Simulation summary

* Pt<sub>2</sub>TaS<sub>3</sub>Se<sub>3</sub> (space group Cm, #8): LDA calculated energy gap 0.00 eV
* Al<sub>6</sub>P<sub>5</sub>As (space group C222, #21), Ge<sub>Al</sub> (next to 4 P), doped with 4.17% germanium: r²SCAN calculated maximum gap around the Fermi energy 1.782 eV, calculated HOMO-LUMO gap 0.000 eV
* Sn<sub>2</sub>Ti<sub>2</sub>TaSe<sub>10</sub> (space group C2/m, #12): rVV10 average DOS within approximately ±0.4 eV of the Fermi level 0.406 states/eV per atom, isotropic shear modulus μ (Hill approximation) 18.52 GPa, modulus of elasticity (Hill average) 47.78 GPa, Poisson's ratio (Voigt–Reuss–Hill average) 0.290
* Ti8N3O (space group C2/m), neutral N interstitial, 36-atom cell, from the pure elements: PET-OMat-S (machine-learned potential) defect formation energy -3.13 eV
* platinum ditelluride (PtTe<sub>2</sub>) (space group P6<sub>3</sub>mc, #186), isolated sheet, layer number N = 1: HISS+SOC calculated E<sub>g</sub>^dir 1.552 eV [lab value: PtTe2 (1T monolayer, P-3m1): band gap 0.51 eV (monolayer, film, scanning tunneling spectroscopy)]
* SrCu3 (space group C2/m): r²SCAN lattice parameter along the a axis 9.248 angstrom, cell parameter along the b axis 5.337 angstrom, c-axis length 8.996 angstrom
* TiNi3Al4 (space group I4/mmm): HSEsol calculated energy gap 0.00 eV
* calcium iridate (CaIrO<sub>3</sub>) (space group R-3, #148): PBEsol magnetization M 0.13 μB/atom [lab value: CaIrO3 (Cmcm): saturation moment per atom 0.008 μB (polycrystal, 5 K, SQUID magnetometry)]
* InSn<sub>6</sub>Ge<sub>23</sub>C<sub>6</sub> (space group Cm, #8): HSE06 average DOS within approximately ±0.4 eV of the Fermi level 0.083 states/eV per atom
* GaKSe<sub>2</sub> (space group C2/c, #15): r²SCAN Debye characteristic temperature from elastic data 166.7 K
* GaAuCa (space group C2/m, #12): SCAN+rVV10 (remark: doubtful: it includes the strain energy of another functional's geometry) E<sub>f</sub> -0.85 eV per atom
* ordered K<sub>0.6</sub>Na<sub>0.4</sub>I(010) (space group Immm, #71), 10.3 Å thick film: HSE12s calculated E<sub>g</sub>^dir 4.804 eV
* Al<sub>5</sub>Ga<sub>2</sub>N<sub>7</sub> (space group Imm2, #44), C<sub>N</sub> (site 2 of 4), doped with 7.14% carbon: r²SCAN calculated maximum gap around the Fermi energy 2.196 eV, calculated HOMO-LUMO gap 0.571 eV
* VAgF<sub>6</sub> (space group C2/m, #12): MS1 (remark: doubtful: it includes the strain energy of another functional's geometry) E<sub>f</sub> -2.31 eV per atom
* Ni<sub>2</sub>WTiSi<sub>2</sub>(010) (space group P2<sub>1</sub>/m, #11), 5.4 Å thick film: LDA calculated energy gap 0.00 eV
* Mg3PdIn, (001) film, about 9 Å thick (on the ordered crystal's own axes), with Tl for the outermost In: TM (remark: doubtful) workfunction 3.93 eV